Within hybrid DFT (HSE06), LuCuS2 (P63/mmc) is found to have a theoretical bandgap energy of 2.84 eV. InNSm3 (Pm-3m) was studied in DFT (r2SCAN) (remark: 4f levels left out), where its theoretical bandgap energy equals 0.00 eV. YAsTe (Pnma) was studied in r2SCAN+rVV10, where its theoretical bandgap energy equals 0.35 eV. tantalum pentoxide (Pmmn) was studied in hybrid DFT (HSE06), where its theoretical bandgap energy equals 3.85 eV. When Ta2O5 (phase not stated) is measured, the band gap is 4.0 eV (approximate). ordered MgSiSb1.5P0.5 (C2) was studied in r2SCANh, where its theoretical bandgap energy equals 1.52 eV. Within r2SCAN+rVV10, HoNiIn5 (P4/mmm) (remark: 4f levels left out) is found to have a theoretical bandgap energy of 0.00 eV. Within hybrid DFT (HSE06), Li2MnSnSe4 (I-4) is found to have a theoretical bandgap energy of 2.54 eV. Experimentally, Li2MnSnSe4 (orthorhombic) has a band gap of 2.03 eV. Within r2SCAN+U, usovite-type Ba2CaCoF14V2 is found to have a theoretical bandgap energy of 1.84 eV. AuInTe2 (Ibam) was studied in DD-RSH-CAM with spin-orbit coupling, where its theoretical bandgap energy equals 1.41 eV. Ag2ZnSiSe4 (I-4) was studied in hybrid DFT (HSE06), where its theoretical bandgap energy equals 1.97 eV. Ba2ClP (R-3m) was studied in hybrid DFT (HSE06), where its theoretical bandgap energy equals 1.90 eV. Within hybrid DFT (HSE06), AgGaSSe (Cc) is found to have a theoretical bandgap energy of 1.78 eV. When AgGaSSe (alloy, I-42d) is measured, the band gap is 2.33 eV (nanostructure, UV-vis absorption edge extrapolation). Within DFT-PBEsol, Dy5Mg2 (I4/mmm) (remark: 4f levels left out) is found to have a theoretical bandgap energy of 0.00 eV. CIn2Te (I-42d) was studied in hybrid DFT (HSE06), where its theoretical bandgap energy equals 1.06 eV. La6IrO12 (R-3) was studied in hybrid DFT (HSE06), where its theoretical bandgap energy equals 2.27 eV. beta-NaFeO2-type magnesium silicon nitride was studied in an optimally tuned hybrid, where its theoretical bandgap energy equals 6.41 eV. In experiments on it, the band gap is 5.6 eV (X-ray emission and absorption). Within DD-r2SCANH, NaSmTe2 (R-3m) (remark: 4f levels left out) is found to have a theoretical bandgap energy of 2.17 eV. Within DD-RSH-CAM with spin-orbit coupling, Hg2Se4Sn (I-4) is found to have a theoretical bandgap energy of 1.06 eV. Within hybrid DFT (HSE06), Ba2La2Cu2Ti2O11 (P4/mmm) is found to have a theoretical bandgap energy of 2.66 eV. Cs2F4OTe (Cmcm) was studied in hybrid DFT (HSE06), where its theoretical bandgap energy equals 6.70 eV. Within an optimally tuned hybrid with spin-orbit coupling, AlGa2N3 (Cmc2_1) is found to have a theoretical bandgap energy of 4.65 eV. Measurements on AlGa2N3 (alloy, P63mc) find a band gap of 4.09 eV (film, photoluminescence peak). Within hybrid DFT (HSE06), Bi4GeTe7 (P-3m1) (remark: without spin-orbit coupling) is found to have a theoretical bandgap energy of 0.95 eV. As measured, it has a band gap of 0.21 eV (powder, temperature dependence of resistivity in the intrinsic region). Within hybrid DFT (HSE06), Sr3Ga3TaSi2O14 (P321) is found to have a theoretical bandgap energy of 5.82 eV. Within hybrid DFT (HSE06), CaSnO3 (Pnma) is found to have a theoretical bandgap energy of 4.18 eV. Experimentally, it has a band gap of 4.6 eV (powder, diffuse reflectance).